First-principles data

- IrP2O7 in No. 2: r2SCAN meta-GGA calculated E_gap with SO coupling 0.50 eV
- iron(III) sulfate fluoride in No. 15, absolute temperature 300 K: r2SCAN+U 90% thermal conductivity accumulation frequency 229 cm⁻¹
- TiIrZn2 in No. 11: r2SCAN meta-GGA EFG Vzz (Ir) -10.0 ×10²¹ V/m², asymmetry parameter η of the Ir EFG tensor 0.24
- inverse spinel ferrous orthotitanate in No. 74: r2SCAN+U heat of formation -2.2 eV per atom; vs experiment: Fe2TiO4 (ulvöspinel, Fd-3m): formation enthalpy = -1493.8 kJ/mol (298.15 K)
- Zr2IrGa in No. 11: r2SCAN meta-GGA EFG Vzz (Ir) 26.4 ×10²¹ V/m², asymmetry parameter η of the Ir EFG tensor 0.04, magnitude of the Ir quadrupole coupling constant 521 MHz, position of the highest-frequency peak in the iridium NQR spectrum 260 MHz
- Cu2GaAlTe4 in No. 82: GW (G0W0 from r2SCAN) calculated Eg^dir 1.78 eV, calculated E_gap with SO coupling 1.55 eV, calculated direct band gap with SOC 1.62 eV; vs experiment: Cu2GaAlTe4 (alloy, I-42d): band gap = 1.65 eV (film, optical absorption)
- Cu2Ag2AuZn2 in No. 12: r2SCAN meta-GGA EFG Vzz (Au) 8.45 ×10²¹ V/m², asymmetry parameter η of the Au EFG tensor 0.84, magnitude of the Au quadrupole coupling constant 112 MHz, position of the highest-frequency peak in the gold NQR spectrum 62.2 MHz
- C8H7CuO2S in No. 7, free carriers (electrons): HSE06 + spin-orbit coupling peak relaxation-time-normalized power factor at room temperature 3.4 ×10¹⁰ W/(m K² s), peak relaxation-time-normalized power factor at 600 K 7.8 ×10¹⁰ W/(m K² s), peak relaxation-time-normalized power factor at 900 K 11 ×10¹⁰ W/(m K² s)
- AuICl2 in Pnma: r2SCAN+rVV10 EFG Vzz (Au) -18.3 ×10²¹ V/m², asymmetry parameter η of the Au EFG tensor 0.38, magnitude of the Au quadrupole coupling constant 242 MHz, position of the highest-frequency peak in the gold NQR spectrum 124 MHz
- Pd14AuTe in Amm2, 197Au Mössbauer spectrum: r2SCAN meta-GGA Mössbauer quadrupole splitting of gold 1.75 mm/s, EFG Vzz (Au) 16.3 ×10²¹ V/m², asymmetry parameter η of the Au EFG tensor 0.29
- Cu2ZnTeO6 in No. 15: r2SCAN meta-GGA Néel temperature 38 K
- wülfingite (zinc(II) hydroxide): r2SCAN meta-GGA root mean square displacement (RMSD) of Zn along the crystallographic a axis at 298 K 0.112 Å, rms displacement of Zn along the b axis at 298 K 0.110 Å, r.m.s. amplitude of thermal vibration of Zn along the c-axis at T = 298 K 0.114 Å, root mean square displacement (RMSD) of O along the crystallographic a axis at 298 K 0.114 Å, rms displacement of O along the b axis at 298 K 0.113 Å, r.m.s. amplitude of thermal vibration of O along the c-axis at T = 298 K 0.123 Å
- Cs2AgVS4 in Fddd: r2SCAN+rVV10 and r2SCAN polaronic hole mass 4.5 m_0
- R-3m TlBiS2(0001) on F-43m CdS(111)A: r2SCAN+rVV10 with HSE06 band edges (remark: this method missed its lab check) ΔEc (TlBiS2 relative to CdS) -0.87 eV
- zinc(II) sulfide in No. 156, free carriers (electrons): r2SCAN + spin-orbit coupling peak relaxation-time-normalized power factor at room temperature 1.7 ×10¹⁰ W/(m K² s), peak relaxation-time-normalized power factor at 600 K 4.4 ×10¹⁰ W/(m K² s), peak relaxation-time-normalized power factor at 900 K 8.1 ×10¹⁰ W/(m K² s)
- TaN (11-20) (P-62m) on a hexagonal C (0001) substrate: r2SCAN+rVV10 Φ(TaN) − Φ(C) 0.88 eV